Calculated properties

Cd2Zn3Se4Te (Imm2), +3% biaxial strain in the (001) plane, other dimensions held; revPBE; energy relative to the unstrained structure: 14.14 meV per atom; average in-plane normal stress (+ tensile, − compressive): 2.406 GPa
WMo3N4 (P-6m2); PBEsol; length of lattice vector a: 2.837 Å; c-axis lattice parameter: 11.35 Å; calculated density: 11.08 g/cm^3; mean NN distance: 2.144 Å; shortest Mo nearest-neighbour distance: 2.139 Å; longest Mo bond length in the first coordination shell: 2.226 Å
La2NiZnSb4 (P-4m2); MACE-MPA-0 (machine-learned potential); atomic volume: 25.4 A^3/atom
rock-salt RbI (Fm-3m); PBE; atomic volume: 52.6 A^3/atom [measured: volume 49.47 Å³/atom (diffraction)]
TaS2, two-dimensional crystal, +4% biaxial strain in its plane; PBE; softest optical mode frequency at q = 0 (negative if unstable): 188.2 cm⁻¹
ScGe2SbSe5 (P3m1); rev-vdW-DF2; atomic volume: 24.1 A^3/atom
GeGaSbSe4 (I-4m2); PET-OMAD-S (machine-learned potential); atomic volume: 23.7 A^3/atom
CdIn2Se4 (I-42m); MACE-MPA-0 (machine-learned potential); E_f: -0.59 eV/atom
3C-AlN, +2.4% uniaxial strain along [111]; PBEsol; atomic volume: 10.7 A^3/atom [measured: unstrained AlN (P63mc): volume 10.43 Å³/atom (diffraction)]
stannite Cu2MnSnS4 (I-42m); PBE; atomic volume: 20.7 A^3/atom
zinc-blende CdS; LDA (remark: without LO-TO splitting); maximum zone-center phonon frequency (no LO-TO splitting): 256 cm⁻¹ [measured: CdS (F-43m): highest zone-centre phonon 246 cm⁻¹ (film, 4.1 nm, 100 K, in situ resonant Raman)]
1T-HfS2, -0.8% biaxial strain in the (0001) plane; HSE06@PBE; computed direct band gap: 2.745 eV